{"formula": "In3GaS4", "sg": "Cm", "case": "sheet, 2 layers", "xc": "DFT-LDA", "remark": "doubtful", "ionisation energy [eV]": 6.2}
{"formula": "AgTaS3", "sg": "Cmcm", "case": "neutral point defect Ta_Ag, simulation box of 30 atoms", "xc": "DFT (PBEsol)", "density of states within about 0.4 eV of the Fermi energy [states/eV per atom]": 0.264}
{"formula": "NbSiC2", "sg": "R3m", "case": "(11-20) surface plane, 4.8 Å slab", "xc": "DFT (PBEsol)", "mean nearest-neighbour distance [Å]": 1.885, "distance between the top and bottom atomic planes of the slab [Å]": 3.328, "minimum nearest-neighbour distance [Å]": 1.816}
{"formula": "wurtzite AlN", "sg": "P63mc", "xc": "DFT (PBEsol)", "atomic volume [Å³ per atom]": 10, "measured": "volume 10.43 Å³/atom (diffraction)"}
{"formula": "PdPtTe2", "sg": "P2_1/m", "xc": "DFT (PBEsol)", "remark": "doubtful", "formation energy per atom [eV per atom]": -0.3}
{"formula": "hcp Ni", "sg": "P63/mmc", "case": "neutral O interstitial, 36-atom cell", "xc": "DFT (PBE)", "density of states within about 0.4 eV of the Fermi energy [states/eV per atom]": 1.605, "spin polarization near EF [%]": -71.56, "largest local spin magnetic moment μ_spin [μB]": 0.725}
{"formula": "Mg3Zn3TeSe5", "sg": "P31m", "xc": "revTPSS", "remark": "doubtful: it includes the strain energy of another functional's geometry", "ΔH_mix relative to MgZnTe2 (P3m1) and MgZnSe2 (P3m1) [meV/atom]": -11.98}
{"formula": "AlGa3Sb4", "sg": "P-43m", "case": "Zn substituting for Al, 1 in 4", "xc": "DFT (PBE)", "unit-cell parameter a [Å]": 6.205, "mean dopant–neighbour distance over the 4 closest atoms [Å]": 2.645, "volume change per atom [%]": -0.520}